Calculated properties

compound  space group  case  functional  remark  result  lab value
CsNC  No. 38  -  DFT-LDA  -  E_form -0.21 eV atom⁻¹  CsNC (Pm-3m): formation enthalpy = -27 kcal/mol (298 K)
rutile germania  -  (001) in-plane biaxial strain of +1%  CHGNet 0.3.0 (machine-learned potential)  -  E_strained − E_unstrained 1.745 meV per atom; mean biaxial stress (tension positive) 2.500 GPa  -
Ni3ISn2N  No. 160  under uniaxial strain of -1.5% in the [1-100] direction  DFT (PBEsol)  -  calculated bandgap 0.00 eV  -
half-Heusler TiPtGe  F-43m  +2.4% uniaxial strain along [001], other dimensions held  DFT (PBEsol)  -  lowest zone-center optical phonon frequency (negative if imaginary) 187.8 cm⁻¹  -
lead metastannate  No. 99  -  DFT-LDA  -  calculated bandgap 0.96 eV  PbSnO3 (Fd-3m): band gap = 2.8 eV (powder, UV-vis diffuse reflectance)
InGa5P5As  P3m1  +1% uniaxial strain along [0001]  DFT (PBE)  doubtful  static relative permittivity 14.1  -
Nb2W2Mo  Cm  +3% biaxial strain in the (001) plane, other dimensions held  r2SCAN meta-GGA  -  near-Fermi-level density of states (DOS, window half-width ≈ 0.2 eV) 0.527 states/eV per atom; E_strained − E_unstrained 46.68 meV per atom; mean biaxial stress (tension positive) 14.38 GPa  -
TaTiRu2Co2  Imm2  -3% biaxial strain in the (010) plane  rev-vdW-DF2  -  volume per atom 13.4 Å³/atom  -
GeBi3SbTe7  P3m1  -2.25% biaxial strain in the (0001) plane  DFT-LDA  -  hole effective mass mh* harmonically averaged over directions 0.094 m_e  -
ReSnSTe3  No. 156  -  rev-vdW-DF2  -  near-Fermi-level density of states (DOS, window half-width ≈ 0.2 eV) 0.634 states/eV per atom  -
MgZnSe2  P63mc  +3.6% biaxial strain in the (0001) plane, other dimensions held  PBE0@PBE  -  calculated bandgap 3.12 eV  -
GaAl3O6  R3  +6.75% shear strain between [1-100] and [11-20]  HSE06 hybrid DFT  doubtful: it includes the strain energy of another functional's geometry  E_strained − E_unstrained 17.52 meV per atom  -